Computed values

At the PET-OMAD-S (machine-learned potential) level, TiTa (#164) shows a volume of 17.5 Å³ per atom.
According to PET-OMat-S (machine-learned potential), Pb2WMoO8 (#82) has a lowest q = 0 optical phonon frequency ν_opt (minus sign if imaginary) of 50.24 1/cm.
At the DFT (PBE) level, YLuTa2O8 (P2) (+3% uniaxial strain along [100], other dimensions held) shows an E_strain of 9.060 meV atom⁻¹ and an applied uniaxial stress (σ > 0 for tension) of 7.982 GPa.
At the DFT (r2SCAN) level, Na8InHg3Pb4 (P-6m2) (+1.5% biaxial strain in the (0001) plane) (remark: doubtful: it includes the strain energy of another functional's geometry) shows an E_strain of 9.210 meV atom⁻¹.
Experiment gives unstrained Ca2ZnN2 (crystalline Ca2ZnN2, I4/mmm) a band gap of 1.6 eV (powder). At the hybrid DFT (HSE06) level, Ca2ZnN2 (I4/mmm) (on the lattice of Sr2ZnN2) shows a calculated energy gap of 1.62 eV.
At the DFT (PBEsol) level, Ni6SiSe2 (#107) shows a volume of 12.6 Å³ per atom.
At the PBE+D4 level, Li2GaAlO4 (Pc) shows a volume of 10.5 Å³ per atom.
Experiment gives SrCd2Sb2 (P-3m1) a volume of 30.04 Å³/atom (diffraction). At the DFT (PBE) level, SrCd2Sb2 (P-3m1) shows a volume of 31.4 Å³ per atom.
According to DFT (PBEsol), Pb2STe (#166) (biaxial ε∥ = +1%, (11-20) plane) has an E_strain of 1.672 meV atom⁻¹ and a mean biaxial stress (tension positive) of 0.922 GPa.
At the MACE-MPA-0+D3(BJ) (machine-learned potential) level, Ba2Ta2O7 (#227) shows a volume of 15.2 Å³ per atom.
In experiments on CdS (phase not stated), the band gap is 2.5 eV (macroscopic crystal). According to GW (G₀W₀@PBE), rock-salt CdS (Fm-3m) has a calculated energy gap of 1.29 eV.
At the DFT (PBE) level, Ta2TiC3 (P-3m1) (-1.2% uniaxial strain along [0001]) shows a lattice parameter a of 3.150 Å, a cell length c of 7.571 Å, a D_calc of 11.38 g cm⁻³, a mean distance to the closest neighbouring atom of 2.208 Å, a shortest center-to-vertex distance in the Ti coordination polyhedron of 2.197 Å and a longest Ti bond length in the first coordination shell of 2.197 Å.
According to DFT (PBE), AuPtCd2Pb2 (#22) (remark: doubtful) has a DOS near EF (about ±0.2 eV) of 0.494 states/eV per atom.
According to DFT (PBE), LiAgGeS3 (P21) has a direction-averaged hole mass mh (harmonic mean) of 1.661 m0.
At the vdW-DF level, C15 ZrV2 shows a DOS near EF (about ±0.2 eV) of 1.811 states/eV per atom.
According to DFT (PBEsol), KLaTi2O6 (I-42m) has a lattice parameter a of 5.463 Å, a cell length c of 7.843 Å, a D_calc of 5.246 g cm⁻³, a mean distance to the closest neighbouring atom of 2.078 Å, a shortest center-to-vertex distance in the La coordination polyhedron of 2.488 Å and a longest La bond length in the first coordination shell of 3.022 Å.